Calculated properties

Nb2Se2Te4W (P3m1), neutral Se-site vacancy (VSe) (site 2 of 2), 36-site supercell by HSE03 → density of states within about 0.4 eV of the Fermi level 0.573 states/eV per atom
MgScPd4Sn2 (R-3m), (11-20) surface, 9.1 Å film by PBEsol → density of states within about 0.2 eV of the Fermi level 0.529 states/eV per atom
(010)-oriented ordered Mg0.25Zn0.75S surface (Cm), 9.6-Å-thick slab by HISS → computed band gap 4.38 eV; vs observed: Mg0.25Zn0.75S (alloy, P63mc): band gap = 3.95 eV (film, 300 K, optical transmission)
(100)-oriented AgHgRbTe2 surface (C2/m), 20.6-Å-thick slab by HSE06 → ionization energy 4.32 eV
In2PtY6 (P-62m) by r2SCAN → density of states within about 0.4 eV of the Fermi level 1.238 states/eV per atom
Rh2SnTi (Immm) by r2SCAN → density of states within about 0.4 eV of the Fermi level 0.548 states/eV per atom, shear modulus (Hill average) 78.29 GPa, Young's modulus (Hill average) 208.1 GPa, Poisson's ratio (Hill average) 0.329, longitudinal speed of sound in a polycrystal 5.549 km/s, transverse speed of sound in a polycrystal 2.803 km/s
AuIn (Pm-3m) by PET-OMAD-S (machine-learned potential) → energy of mixing from Au and In in the Im-3m structure -102.4 meV/atom
CuNiSrZn (R3m), Li replacing Zn (LiZn), on 1 of 8 sublattice sites by r2SCAN → density of states within about 0.4 eV of the Fermi level 0.477 states/eV per atom
HfKO3 (C2/m), neutral O-site vacancy (VO) (3-fold site), 40-site supercell by r2SCAN → mean outward shift of the defect site's first shell of neighbours 0.011 Å, largest shift of a host atom 0.046 Å
NiF3 (nickel(III) fluoride), thin film exposing the (11-20) face, around 10 Å in thickness by PBEsol → work function 8.31 eV
CuGaGe3 (P3_121) by r2SCAN → volume 17.6 Å³/atom
(100)-oriented CdO3V surface (Pnma), 21.4-Å-thick slab by r2SCAN+D3(BJ) → electron affinity 3.50 eV